Simulation summary

Measurements on unstrained AlFe (Pm-3m) find an ordered moment of 0 μB (for Fe). Within DFT-PBE, CsCl-type AlFe (-1.2% (001) biaxial strain) is found to have a density of states within about 0.2 eV of the Fermi level of 1.100 states/eV per atom, a mean Fermi velocity of 3.082 10⁵ m/s, a spin polarisation near the Fermi level of -74.82 %, a largest spin moment on one atom of 0.744 μB, an energy relative to the unstrained cell of 2.949 meV/atom and a mean in-plane stress, positive in tension of -3.151 GPa.

Al₂In (space group I4/mmm, no. 139) (at 4 GPa) was studied in DFT-r2SCAN (remark: doubtful), where its density of states within about 0.2 eV of the Fermi level equals 0.342 states/eV per atom.